Simulation summary

Task: estimate the GGA-PBE result for Y2TiAlO6 (yttrium titanium aluminum oxide) (space group Fm-3m).
Answer: formation energy from the elements -3.03 eV/atom

Task: estimate the SevenNet-l3i5 (machine-learned potential) result for Na2GaAlO4 (sodium gallium aluminum oxide) (space group C2/m).
Answer: modulus of rigidity (Hill average) 76.94 GPa, VRH Young's modulus 192.7 GPa, VRH Poisson's ratio 0.253, aggregate compressional wave velocity VP 7.444 km s⁻¹, speed of sound (shear waves, polycrystal) 4.283 km s⁻¹ and Debye temperature from elastic constants 652.4 K

Q: What does rev-vdW-DF2 give for GeSn2C3 (space group P3m1) (at 6 GPa)?
A: The volume is 14.3 Å3/atom.

Task: estimate the revPBE result for a two-dimensional (2D) nanosheet of SnNbSSe3 (on the lattice of VSnSSe3).
Answer: calculated band-gap energy 0.00 eV

Task: estimate the GGA-PBEsol result for the V-W compound VW (space group I41/amd) (remark: doubtful).
Answer: DOS within ~0.4 eV of EF 0.863 states/eV per atom

Task: estimate the HSE06@PBE result for ordered CdS0.5Se0.5 (space group P-4m2).
Answer: calculated band-gap energy 1.51 eV

Q: What does GW (G0W0 from PBEsol) give for Ba2TiSnO6 (barium titanium tin oxide) (space group Pmm2) (+1.5% uniaxial strain along [001])?
A: The calculated minimum vertical band gap is 3.675 eV.

Task: estimate the GGA-PBEsol result for FeNiB2 (space group I41md).
Answer: net spin moment 0.19 μ_B/atom

Task: estimate the WC result for KAlRu2O6 (space group Imm2) (-1% biaxial strain in the (001) plane) (remark: doubtful: the average over energy may be far from the value at the Fermi level itself, and can even change the other way).
Answer: DOS within ~0.2 eV of EF 0.601 states/eV per atom

Q: What does rigid-ion Morse (force field) give for ZrO2 (space group P42/nmc) (+2.4% biaxial strain in the (001) plane) (remark: doubtful)?
A: The volume is 11.5 Å3/atom.
Experimentally, unstrained ZrO2 (P42/nmc) has a volume of 11.16 Å³/atom (diffraction).

Q: What does GGA-PBE give for Al2In4P3As3 (space group Pmm2)?
A: The volume is 25.9 Å3/atom.

Task: estimate the HSE06@PBE result for Mg2GeO4 (space group Fd-3m).
Answer: calculated minimum vertical band gap 5.136 eV
Experimentally, Mg2GeO4 (spinel, Fd-3m) has an optical gap of 5.1 eV (film, spectroscopic ellipsometry).

Q: What does GGA-PBEsol give for cubic WO3 (-1% biaxial strain in the (110) plane)?
A: The crystal density is 7.057 g/cm3, the mean nearest-neighbour (NN) spacing is 1.894 Å, the shortest W nearest-neighbour distance is 1.885 Å, the largest W–ligand distance in the first coordination shell is 1.902 Å and the lattice strain perpendicular to the (110) planes is 0.788 %.
In experiments on unstrained WO3 (P21/c), the density is 7.16 g/cm³.

Task: estimate the r2SCAN meta-GGA result for ReTe2 (rhenium telluride) (space group Pnma).
Answer: DOS within ~0.4 eV of EF 0.516 states/eV per atom

Q: What does r2SCAN meta-GGA give for Zr3NbMo2N6 (zirconium niobium molybdenum nitride) (space group Cm) (+1% biaxial strain in the (010) plane)?
A: The volume is 11.7 Å3/atom.

Q: What does GGA-PBE give for Pb2TiSnO6 (space group P4/mmm) (on the lattice of Ba2TiSnO6)?
A: The calculated minimum vertical band gap is 1.793 eV.

Q: What does DFT-LDA give for Al3GaCdZnO8 (space group R3m) (-1.5% biaxial strain in the (0001) plane)?
A: The CBM effective mass is 0.31 m_0.

Task: estimate the r2SCAN meta-GGA result for the Ta-Ru-Ir-Co compound TaRuIrCo (space group Pmmm) (-1% biaxial strain in the (100) plane).
Answer: largest Ir–ligand distance in the first coordination shell 2.696 Å and lattice strain perpendicular to the (100) planes 1.087 %

Q: What does rSCAN give for In2Ga2P3As (space group R3m) (-1.5% uniaxial strain along [0001])?
A: The hole effective mass (harmonic mean over directions) is 0.185 m_0.

Task: estimate the rSCAN result for SrHfCu2Sb4 (strontium hafnium copper antimonide) (space group P4mm) (at 6 GPa).
Answer: DOS within ~0.2 eV of EF 0.331 states/eV per atom

Task: estimate the r2SCAN meta-GGA result for rock-salt YSe (space group Fm-3m) (+2.4% biaxial strain in the (001) plane).
Answer: volume 24.9 Å3/atom
Experiment gives unstrained YSe (Fm-3m) a volume of 23.76 Å³/atom (diffraction).

Q: What does vdW-DF-C09 give for ordered Ge2.5Sn0.5N4 (space group Pm) (remark: doubtful)?
A: The hole effective mass (harmonic mean over directions) is 1.827 m_0.

Task: estimate the MACE-MPA-0 (machine-learned potential) result for W2In2GaC (tungsten indium gallium carbide) (space group Amm2).
Answer: formation energy from the elements 0.39 eV/atom

Q: What does LAK give for a two-dimensional (2D) nanosheet of Al6Se5S (+2% biaxial strain in its plane)?
A: The calculated minimum vertical band gap is 2.679 eV.

Task: estimate the rVV10 result for orthorhombic PdS2 (space group Pbca).
Answer: unit-cell edge length a 5.590 Å, b-axis lattice constant 5.664 Å, crystal density 4.763 g/cm3 and mean nearest-neighbour (NN) spacing 2.203 Å
Experiment gives it a = 5.46, b = 5.541, c = 7.531 Å (powder, on the paper's own axes) and a density of 4.71 g/cm³ (orthorhombic).

Task: estimate the PBE+U result for β-CrPO4.
Answer: net spin moment 0.00 μ_B/atom

Q: What does rigid-ion Morse (force field) give for Zn2Sn3O8 (zinc tin oxide) (space group P63mc) (-3% biaxial strain in the (0001) plane)?
A: The volume is 11.7 Å3/atom.

Task: estimate the GGA-PBEsol result for InGaAl2P4 (indium gallium aluminum phosphide) (space group Pm).
Answer: calculated minimum vertical band gap 1.415 eV

Q: What does PET-OMat-S (machine-learned potential) give for RuSbAs (space group Pmn21)?
A: The formation energy from the elements is -0.26 eV/atom.

Q: What does r2SCAN meta-GGA give for ordered Ge0.75Si0.25 (space group P-6m2) (-2% uniaxial strain along [0001])?
A: The strain energy is 5.473 meV per atom and the uniaxial stress σ (positive in tension) is -3.892 GPa.

Task: estimate the GGA-PBEsol result for a two-dimensional (2D) nanosheet of GaS (gallium sulfide) (remark: without LO-TO splitting).
Answer: highest phonon wavenumber at q = 0 (without LO–TO splitting) 360 cm-1

Task: estimate the GGA-PBEsol result for LaYLu2O6 (lanthanum yttrium lutetium oxide) (space group P4/mmm).
Answer: formation energy from the elements -3.02 eV/atom